TaMo (Cmmm), +1.6% biaxial strain in the (001) plane by DFT (r2SCAN) -> density of states within about 0.2 eV of the Fermi level 0.712 states/eV per atom, mean Fermi velocity 6.630 10⁵ m/s
Ba2YNbO6 (Fm-3m), +2% biaxial strain in the (111) plane, other dimensions held by HSE06@PBE -> calculated smallest direct gap 4.735 eV [lab value: unstrained Ba2YNbO6 (Fm-3m): band gap = 3.8 eV (powder, diffuse reflectance)]